First-principles data

CsNaCd₈Sb₆ [Pmmm] | MACE-MPA-0 (machine-learned potential) | volume 32 Å³/atom
Al8C3Si3 [Cm] | MACE-MPA-0 (machine-learned potential) | formation energy 0.1 eV/atom
ZrTiN2 [P3m1] | DFT (LDA) | formation energy -2.1 eV/atom
La₃AlB [Pm-3m] | PET-OMat-S (machine-learned potential) | longitudinal speed of sound in a polycrystal 3.616 km/s | transverse speed of sound in a polycrystal 1.793 km/s | elastic Debye temperature 193.8 K
Si₅C₄Ge [P3m1], P = 12 GPa | DFT-PBEsol (remark: doubtful: the cell's symmetry or starting geometry may have kept it from a lower structure) | volume 11 Å³/atom
Mg5Zn3Se6Te2 [P1], P1 order with 50% unlike pairs | PET-MAD-S 1.6+D3(BJ) (machine-learned potential) | volume 26 Å³/atom
MnFe₃ [Pm-3m], biaxially strained by +1.5% in the (001) plane | DFT-PBE (remark: doubtful) | density of states within about 0.2 eV of the Fermi level 1.682 states/eV per atom | mean Fermi velocity 2.627 10⁵ m/s | energy relative to the unstrained cell 5.860 meV/atom | mean in-plane stress, positive in tension 5.670 GPa
GaVC2 [P63mc] | rSCAN (remark: doubtful: it includes the strain energy of another functional's geometry) | formation energy 0.3 eV/atom
CsBSe3 [P21/c] | DFT-PBEsol | shortest distance from Cs to its first shell of neighbours 3.597 Å | longest distance from Cs to its first shell of neighbours 3.946 Å
TiSiC₂ [P6₃mc] | DFT-PBE | calculated smallest direct gap 1.084 eV
hexagonal boron nitride | rev-vdW-DF2 | mean electron effective mass 0.52 m_e
wurtzite indium nitride, under uniaxial strain of -1% in the [0001] direction | DFT-PBEsol (remark: without LO-TO splitting) | highest zone-center phonon frequency 567 cm-1; vs lab value: InN (F-43m): highest zone-centre phonon 457 cm⁻¹ (film, Raman scattering)